Simulation summary

crystal  symmetry  case  experimental value  functional  remark  result
ordered Sn₀.₅Ge₀.₅Se  -  isolated sheet, +4% equibiaxial in-plane strain  -  HSE  doubtful  IP 5.3 eV
CsK2  P63/mmc  -3% biaxial strain in the (0001) plane  -  MACE-MPA-0 (machine-learned potential)  -  E_strain 4.426 meV atom⁻¹; mean biaxial stress (tension positive) -0.265 GPa
monoclinic AgLiP₂S₆  C2  -1.5% (010) biaxial strain  -  GLLB-SC  doubtful  directional harmonic mean hole mass ⟨1/m_h*⟩⁻¹ 1.002 m_0
trigonal CaMg₂Sb₂  P-3m1  -  volume 28.51 Å³/atom (diffraction)  GGA-PBE  -  mean atomic volume 29 Å³/atom
hexagonal ordered Ge₁.₅Si₁.₅N₄  P-6  +1% (0001) biaxial strain  -  optB88-vdW  -  CBM effective mass 0.35 m_0
trigonal indium sesquioxide  P3₁21  -1% (11-20) biaxial strain  -  GGA-PBEsol  -  E_strain 2.169 meV atom⁻¹; mean biaxial stress (tension positive) -2.609 GPa
trigonal Al₂C₄Nb₃Ti₃  P-3m1  -  -  PW91  -  density of states N(E) averaged over approximately E_F ± 0.4 eV 0.336 states/eV per atom
rhombohedral BFO  R3c  -1.2% (0001) biaxial strain  unstrained BiFeO3 (R3c): density 8.4 g/cm³; unstrained BiFeO3 (rhombohedral R3c perovskite): a = 5.58, c = 13.9 Å (298 K, hexagonal axes)  GGA-PBEsol  -  cell parameter a 5.479 Å; lattice parameter c 13.78 Å; calculated density 8.699 g/cm³; average nearest-neighbor distance ⟨d_NN⟩ 2.004 Å; shortest O–neighbor distance in the first coordination shell 1.927 Å; longest center-to-vertex distance in the O coordination polyhedron 2.416 Å
MoSTe  R3m  at 1 GPa  -  PBE+D3(BJ)  without LO-TO splitting  top zone-centre optical mode 417 cm-1
Ti3AlC2  P63/mmc  +3% uniaxial strain along [0001]  -  GGA-PBEsol  -  density of states N(E) averaged over approximately E_F ± 0.4 eV 0.343 states/eV per atom; E_strain 9.441 meV atom⁻¹; uniaxial stress σ (positive in tension) 8.110 GPa
delta′-niobium mononitride  -  -  volume 10.55 Å³/atom (diffraction)  PET-OMat-S (machine-learned potential)  -  mean atomic volume 11 Å³/atom
Ca3ZnO4  Pmm2  -  -  SevenNet-l3i5 (machine-learned potential)  without LO-TO splitting  top zone-centre optical mode 493 cm-1
NaAuBr2  R-3m  at 1 GPa  -  HSE06@PBE  -  theoretical E_g^dir 2.054 eV
orthorhombic AuFe₂Mn  Pmm2  -  -  LDA  not the ground state; doubtful: it includes the strain energy of another functional's geometry  formation energy per atom 0.3 eV atom⁻¹
famatinite Ga₀.₇₅Al₀.₂₅As  -  +1.5% (100) biaxial strain  -  GFN1-xTB (tight binding)  -  lowest ω_opt(Γ) (< 0 if imaginary) 60.46 cm-1
monoclinic ordered Sn₀.₂Ge₀.₄Si₀.₄  Cm  +0.5% (001) biaxial strain  -  GFN1-xTB (tight binding)  -  mean atomic volume 25 Å³/atom
tetragonal O₆Pb₂SnZr  P4/mmm  -  -  GGA-PBE  -  CBM effective mass 0.30 m_0
orthorhombic N₅NbZr₄  Immm  -  -  PET-OMat-S (machine-learned potential)  -  mean atomic volume 12 Å³/atom
orthorhombic ordered CoGe₀.₅Si₀.₅  Pmma  -  -  GGA-PBE  -  calculated density 7.439 g/cm³; average nearest-neighbor distance ⟨d_NN⟩ 2.387 Å; cell parameter a 4.467 Å; unit cell dimension b 4.466 Å; lattice parameter c 4.892 Å; ⟨d⟩ from the Co site to its 6 NNs 2.408 Å
tetragonal BCaPd₆Zr  P4mm  -  -  GGA-PBEsol  -  mean atomic volume 15 Å³/atom
hexagonal In₄O₄SSe  P-6m2  -  -  r²SCAN  -  cell parameter a 3.670 Å; lattice parameter c 13.17 Å; calculated density 6.857 g/cm³; average nearest-neighbor distance ⟨d_NN⟩ 2.319 Å; shortest In–neighbor distance in the first coordination shell 2.192 Å; longest center-to-vertex distance in the In coordination polyhedron 2.277 Å
cubic barium tin oxide  -  -  smallest direct gap 3.57 eV (cubic perovskite, single crystal, 300 K, STEM-EELS)  HSE  -  theoretical E_g^dir 2.920 eV
orthorhombic GaHf₂Rh  Pmmm  in the Ti₂RhGa lattice  -  LDA  -  theoretical band gap E_g 0.0 eV
monoclinic ordered Hf₀.₅Zr₀.₅Br₄  P2  -  -  PBE+D3(BJ)  doubtful  directional harmonic mean hole mass ⟨1/m_h*⟩⁻¹ 1.310 m_0